Computed values

ordered Ga0.8Al0.2As in I-4, #82, -1.6% biaxial strain in the (001) plane / DFT-HSE06 / calculated minimum direct energy gap 1.667 eV [experimental value: Ga0.8Al0.2As (alloy, F-43m): band gap = 1.76 eV (film, low temperature, -400 mV bias, photocurrent onset)]
HfZr2CN2 in I4mm, #107, +2.4% biaxial strain in the (001) plane, other dimensions held / DFT-PBEsol / near-Fermi-level density of states (DOS, window half-width ≈ 0.2 eV) 0.286 states/eV per atom
L11 NiCu, -2.4% uniaxial strain along [1-100], other dimensions held / DFT (LDA) / mean nearest-neighbor separation 2.397 Å / shortest bond length from Cu to its first coordination sphere 2.397 Å / distance from copper to the furthest atom in its first coordination sphere 2.448 Å
SnSi2Ge3 in Imm2, #44, -0.5% uniaxial strain along [001] / DFT-PBEsol / average volume per atom 23.5 Å³ per atom
chalcopyrite silver gallium diselenide, +4.5% biaxial strain in the (001) plane / DFT-PBEsol / unit-cell parameter a 6.191 Å / length of lattice vector c 10.38 Å / crystallographic density Dx 5.604 g/cm³ / mean nearest-neighbor separation 2.498 Å / shortest bond length from Ag to its first coordination sphere 2.647 Å / distance from silver to the furthest atom in its first coordination sphere 2.647 Å [experimental value: unstrained AgGaSe2 (chalcopyrite, I-42d): a = 5.985, c = 10.9 Å (298 K), density = 5.7 g/cm³ (298 K)]
TiNbO4 in I-4m2, #119, +0.8% uniaxial strain along [110] / MACE-MPA-0 (machine-learned potential) / strain energy 0.346 meV atom⁻¹ / uniaxial stress σ (positive in tension) 1.107 GPa
ordered NbSe0.5S0.5 in P-6m2, #187 / DFT-PBEsol / ΔHf -0.89 eV/atom
Al3As2Sb in P3m1, #156 / DFT-PBEsol (remark: doubtful) / conduction-band effective mass 0.10 m_e
BaMnP2O8 in P-3m1, #164 / DFT-r2SCAN / net magnetization 0.00 μB per atom
ordered In0.5Al0.5N in R3m, #160 / DFT-PBEsol / average volume per atom 12.9 Å³ per atom
TaWN2 in Imm2, #44, +6.75% shear strain between [100] and [001] / LAK / near-Fermi-level density of states (DOS, window half-width ≈ 0.2 eV) 0.348 states/eV per atom / mean Fermi speed 5.284 10⁵ m/s
In5AlAs4N2 in Pmm2, #25 / DFT-PBEsol / near-Fermi-level density of states (DOS, window half-width ≈ 0.4 eV) 0.084 states/eV per atom
LaRh2InSb in I4mm, #107 / MACE-MPA-0 (machine-learned potential) / lowest optical phonon frequency at Γ (imaginary shown as negative) 69.52 cm^-1
PtCuOSe in R3m, -1.5% biaxial strain in the (10-10) plane / DFT-PBEsol / average volume per atom 14.0 Å³ per atom
RuNiSi4 in P4/mmm / LAK / ΔHf -0.21 eV/atom
SrZn2Ag in P4/mmm, #123 / PET-OMat-S (machine-learned potential) / ΔHf -0.11 eV/atom
wurtzite MgO in P63mc, at 1.5 GPa / SCAN / calculated band gap 4.14 eV [experimental value: MgO (rocksalt, Fm-3m) at ambient pressure: band gap = 7.67 eV (direct)]
clausthalite (lead(II) selenide) / DFT-PBE / average volume per atom 30.1 Å³ per atom [experimental value: volume = 28.67 Å³/atom (298 K, diffraction)]
BaSrZr2O6 in P4/mmm, #123, +1.5% biaxial strain in the (001) plane, other dimensions held / DFT-PBE / strain energy 7.010 meV atom⁻¹ / mean in-plane stress σ∥ (positive = tensile) 5.170 GPa
ScSn2TaO6 in Pmm2, #25 / MACE-MPA-0 (machine-learned potential) / lowest optical phonon frequency at Γ (imaginary shown as negative) -120.2 cm^-1
WMoN2 in C2/m / DFT-PBEsol / unit-cell parameter a 12.40 Å / unit-cell parameter b 2.830 Å / length of lattice vector c 7.520 Å / crystallographic density Dx 12.93 g/cm³ / mean nearest-neighbor separation 2.158 Å / conventional-cell β 116.0 degrees
ordered InSe0.5S0.5 in Pm, #6, Pm order with 61% unlike pairs / r2SCAN+rVV10 (remark: doubtful: it includes the strain energy of another functional's geometry) / total energy minus that of the Pm configuration in which 50% of pairs are unlike -1.371 meV atom⁻¹
SnGeO4 in Cmmm, +1.5% shear strain between [100] and [001] / DFT-PBE / strain energy 0.992 meV atom⁻¹ / τ 1.821 GPa
MnCrF4 in Cmmm, #65 / DFT-PBEsol / crystallographic density Dx 4.051 g/cm³ / mean nearest-neighbor separation 2.023 Å / unit-cell parameter a 6.642 Å / unit-cell parameter b 6.719 Å / length of lattice vector c 3.361 Å / average distance from the Cr site to its 6 nearest neighbors 2.071 Å